In the lab, InSe (phase not stated) shows a density of 5.55 g/cm³. According to PBE+D3(BJ), monoclinic indium monoselenide (C2/m, no. 12) has a lattice parameter along the a axis of 11.85 Å, a b of 4.127 Å, a c-axis lattice parameter of 4.504 Å, a ρ of 6.252 g/cm³, a nearest-neighbor distance averaged over all atoms of 2.683 Å and a conventional unit cell angle β of 110.8 degrees.

According to PET-OMAD-S+D3(BJ) (machine-learned potential), the indium gallium selenide InGaSe2 (P6_3mc, no. 186) (remark: without LO-TO splitting) has a highest phonon wavenumber at q = 0 (without LO–TO splitting) of 270 cm^-1.

According to PBE, the (010) surface of ZrTiO4 (Pc) (15.0 Å film) has an IP of 7.19 eV.

According to LDA, arsenic at the sulfur position (site 1 of 3) in HfZrS3Se (P3m1, no. 156) (substitution level 1/12) (remark: doubtful) has a net μ_spin per cell of 0.007 μ_B and a maximum spin magnetic moment on a single atom of 0.002 μ_B.

According to PET-OMat-S (machine-learned potential), a neutral chlorine vacancy defect in β-cesium chloride (32-site supercell, μ_Cs at the Cs-rich limit) has a defect formation energy of -0.05 eV.

According to PET-MAD-S 1.6 (machine-learned potential), PdAuSn8 intermetallic (C222, no. 21) (remark: without LO-TO splitting) has a highest phonon wavenumber at q = 0 (without LO–TO splitting) of 141 cm^-1.

According to r2SCAN+rVV10, a sheet of α-titanium trichloride (2L) has an IP of 5.57 eV.

According to PBE, the gallium aluminum nitride GaAlN2 (R-3m, no. 166) has a volume of 9.1 Å^3/atom.

At the PBE level, the (010) facet of titanium niobium nitride Ti2NbN3 (Immm, no. 71) (8.6 Å slab) shows a surface energy σ of 1.28 J m-2.

In experiments on PtSi (Pnma), the formation enthalpy is -120 kJ/mol (298.15 K). According to LDA, orthorhombic PtSi (Pnma) (remark: doubtful: it includes the strain energy of another functional's geometry) has an E_form of -0.71 eV/atom.

According to MS2, Hf12CoAgBi4 intermetallic (P-62m, no. 189) (remark: doubtful: it includes the strain energy of another functional's geometry) has an alloy formation enthalpy from the P-62m parent compounds Hf6CoBi2 and Hf6AgBi2 of -31.45 meV atom⁻¹.

According to PBEsol, a neutral titanium-on-molybdenum antisite defect in hafnium titanium molybdenum silicide HfTiMo2Si4 (C2/m, no. 12) (32-atom simulation cell, with respect to the elemental phases) has a defect formation energy of -0.37 eV.

At the LDA level, a sheet of InSbSeTe2 (R3m) (1 layer) (remark: doubtful) shows an IP of 5.13 eV.

At the WC level, the MoPt2-type VPt2 (001) surface (16.8 Å slab) (remark: doubtful: it includes the strain energy of another functional's geometry) shows a surface energy σ of 2.62 J m-2.

According to PBEsol, nickel at the iron position (4-fold site) in Fe2Co3Ag3 intermetallic (P4mm, no. 99) (x_Ni = 12.5%) has a density of electronic states g(E) within roughly 0.4 eV on either side of the Fermi level of 0.852 states/eV per atom, a spin polarisation near the Fermi level of -61.31 %, a net μ_spin per cell of 39.25 μ_B and a maximum spin magnetic moment on a single atom of 2.879 μ_B.

At the PBEsol level, a (111) film of Cu (copper) (roughly 10 Å in thickness, outermost Cu sites occupied by Ni) shows a density of electronic states g(E) within roughly 0.2 eV on either side of the Fermi level of 0.995 states/eV per atom, a spin polarisation near the Fermi level of -43.80 % and a maximum spin magnetic moment on a single atom of 0.310 μ_B.

At the LDA level, Ge substituting for Al (next to 3 Al and 11 Li) in Li5Al4 (C2/m) (1 in 32) shows a density of electronic states g(E) within roughly 0.4 eV on either side of the Fermi level of 0.161 states/eV per atom.

According to PBEsol, the (11-20) surface of Si2CGe (P3m1) (8.5 Å film) has a density of electronic states g(E) within roughly 0.2 eV on either side of the Fermi level of 0.180 states/eV per atom.

At the r²SCAN level, the (11-20) facet of PtAgCu3 intermetallic (R3m, no. 160) (4.1 Å slab) (remark: doubtful: it includes the strain energy of another functional's geometry) shows a surface energy σ of 1.66 J m-2.

At the PBE level, the (001) surface of CdSb4 (P21/c) (9.1 Å film) shows a calculated E_g of 0.00 eV.

According to WC, the (010) surface of Bi2Sb2Se3Te3 (Cm) (8.4 Å film) has an IP of 5.22 eV.

According to r2SCAN+rVV10, indium at the tin position (site 1 of 2) in ε-AuSn2 (substitution level 1/16) (remark: doubtful: it includes the strain energy of another functional's geometry) has a ΔE_sub of -0.02 eV.

According to PBE, GaHg intermetallic (P2_13, no. 198) has a lattice parameter along the a axis of 5.709 Å, a ρ of 9.651 g/cm³, a nearest-neighbor distance averaged over all atoms of 2.975 Å and a closest atom–atom distance of 2.975 Å.

At the PBEsol level, a neutral Zn vacancy in β1-NiZn (P4/mmm) (32-atom cell, Zn-rich) shows a defect formation energy of 2.20 eV.

At the PET-OMat-S (machine-learned potential) level, the (100) surface of CoNi6 (C2/m) (14.9 Å film) shows a surface energy σ of 2.33 J m-2.

According to PBE, the tantalum titanium silicide TaTi3Si4 (Pmmm, no. 47) has a density of electronic states g(E) within roughly 0.4 eV on either side of the Fermi level of 0.580 states/eV per atom.

When InBO3 (R-3c) is measured, the band gap is 5.3 eV (calcite type, powder). According to rSCAN, calcite-type indium borate has a calculated max. energy gap near E_F of 3.555 eV and a calculated energy separation between the highest filled and lowest empty states of 3.555 eV.

According to PBE, In4Te3 (tetraindium tritelluride) (R-3m, no. 166) (remark: doubtful) has a density of electronic states g(E) within roughly 0.4 eV on either side of the Fermi level of 0.436 states/eV per atom.

According to PBE, TaNbTc2 (Fm-3m) has a lattice parameter along the a axis of 6.368 Å, a ρ of 12.08 g/cm³, a nearest-neighbor distance averaged over all atoms of 2.757 Å and a closest atom–atom distance of 2.757 Å.

According to PBEsol, the (001) facet of yttrium aluminum arsenide Y2Al3As2 (C2/m, no. 12) (7.0 Å slab) has a density of electronic states g(E) within roughly 0.2 eV on either side of the Fermi level of 0.350 states/eV per atom.

According to PET-OMat-S (machine-learned potential), Si3Ge5 (P-43m) has a transverse acoustic velocity v_T in polycrystalline form of 3.496 km/s and an elastic Debye temperature θ_D of 407.9 K.

According to PBE, MgZnGeSiN4 (P1, no. 1) has an average bond length from Zn to its 4 closest atoms of 2.077 Å.